formula & space group & case & experiment & functional & remark & result \\
\hline
CoAgZn2 & P4/mmm & -1% biaxial strain in the (001) plane & - & PET-MAD-S 1.6 (machine-learned potential) & - & volume per atom 13.4 Å3/atom \\
Sc$_{5}$InN$_{6}$ & Cmmm & - & - & SevenNet-l3i5 (machine-learned potential) & - & K$_{0}$ 197 GPa \\
BaSrTi2O6 & Amm2 & -1.5% biaxial strain in the (001) plane & - & DFT-PBE & doubtful & effective mass of electrons 0.69 m0 \\
La$_{2}$OSe$_{2}$ & Pnma & - & - & DFT-PBEsol & - & crystallographic density D$_{x}$ 6.130 g/cm³; avg. NN distance r$_{NN}$ 2.602 angstrom; lattice parameter a 16.22 angstrom; length of lattice vector b 4.144 angstrom; c lattice constant 7.281 angstrom; average distance from the La site to its first coordination shell 2.396 angstrom \\
LiNi$_{2}$Sn & Fm-3m & - & a = 5.963 Å (diffraction) & DFT-PBE & - & crystallographic density D$_{x}$ 7.440 g/cm³; avg. NN distance r$_{NN}$ 2.602 angstrom; lattice parameter a 6.009 angstrom; mean bond length between the Li site and its 8 nearest neighbours 2.602 angstrom \\
Mo4S5Se3 & Cm & -2.4% biaxial strain in the (100) plane & - & PET-MAD-S 1.6+D3(BJ) (machine-learned potential) & - & volume per atom 18.1 Å3/atom \\
Fe$_{3}$CoPt$_{3}$Ni$_{5}$ & Pmm2 & - & - & EAM (force field) & - & K$_{0}$ 188 GPa \\
TaGeSi & I4mm & on the lattice of WGeSi & - & DFT-PBE & - & frequency of the lowest Γ-point optical mode (negative values denote imaginary frequencies) 200.3 cm⁻¹ \\
Pt2Ni2GeSi3 & Pm & +1% biaxial strain in the (100) plane & - & MACE-MPA-0 (machine-learned potential) & - & strain energy per atom 1.755 meV per atom; mean in-plane stress σ$_{∥}$ (positive = tensile) 1.958 GPa \\
Cs$_{2}$LiLaCl$_{6}$ & Fm-3m & on the lattice of Cs2LiYCl6 & - & DFT-PBEsol & doubtful & harmonic mean of the directional hole effective masses 1.614 m0 \\
BaLiTeF & P4/nmm & - & - & SevenNet-l3i5 (machine-learned potential) & - & volume per atom 25.4 Å3/atom \\
Fe$_{3}$Pt$_{2}$ & P4/mmm & no spin & - & DFT-PBE & - & density of electronic states g(E) within roughly 0.4 eV on either side of the Fermi level 1.978 states/eV per atom; energy difference E − E(FM start) 518.5 meV per Fe atom \\